Simulation summary

cubic cesium lead chloride (Pm-3m) (+1.6% biaxial strain in the (001) plane) was studied in SevenNet-0 (machine-learned potential) (remark: without LO-TO splitting), where its highest-frequency Γ mode without LO–TO splitting equals 107 cm^-1.
GePtZr (F-43m) was studied in PBEsol (remark: without LO-TO splitting), where its highest-frequency Γ mode without LO–TO splitting equals 213 cm^-1.
Hg7S5Se2 (I-4m2) was studied in PET-MAD-S 1.6+D3(BJ) (machine-learned potential) (remark: without LO-TO splitting), where its highest-frequency Γ mode without LO–TO splitting equals 255 cm^-1.
Within GFN1-xTB (tight binding), B20 cobalt monosilicide (-1.5% biaxial strain in the (001) plane) (remark: without LO-TO splitting) is found to have a highest-frequency Γ mode without LO–TO splitting of 439 cm^-1. In the lab, unstrained CoSi (P213) shows a highest zone-centre phonon of 420 cm⁻¹ (single crystal, infrared reflectivity).
Within PBE, ordered Hg0.25Zn0.75S (P3m1) (+1.5% biaxial strain in the (0001) plane) (remark: without LO-TO splitting) is found to have a highest-frequency Γ mode without LO–TO splitting of 316 cm^-1.
Within r2SCAN, ordered Ge0.25Si0.75 (P-4m2) (+3.6% biaxial strain in the (100) plane) (remark: without LO-TO splitting) is found to have a highest-frequency Γ mode without LO–TO splitting of 475 cm^-1. Experimentally, Ge0.25Si0.75 (diamond-type random alloy, Fd-3m) has a highest zone-centre phonon of 502 cm⁻¹ (film, 300 K, Raman scattering).
Within r2SCAN, GaAl2PAs2 (I-4m2) (+3% biaxial strain in the (001) plane, other dimensions held) (remark: without LO-TO splitting) is found to have a highest-frequency Γ mode without LO–TO splitting of 394 cm^-1.
Within PBEsol, Al2GaSb3 (I-4m2) (remark: without LO-TO splitting) is found to have a highest-frequency Γ mode without LO–TO splitting of 334 cm^-1.
Within EAM (force field), AlCu3 (P4/mmm) (remark: without LO-TO splitting) is found to have a highest-frequency Γ mode without LO–TO splitting of 308 cm^-1.
A 2D sheet of thallium gallium disulfide (+2% biaxial strain in its plane) was studied in PET-MAD-S 1.6 (machine-learned potential) (remark: without LO-TO splitting), where its highest-frequency Γ mode without LO–TO splitting equals 301 cm^-1.
AlAs3BiIn3 (R3m) was studied in PET-OMat-S (machine-learned potential) (remark: without LO-TO splitting), where its highest-frequency Γ mode without LO–TO splitting equals 270 cm^-1.
A 2D sheet of BiSbTe3 (+0.5% biaxial strain in its plane) was studied in PBEsol (remark: without LO-TO splitting), where its highest-frequency Γ mode without LO–TO splitting equals 169 cm^-1.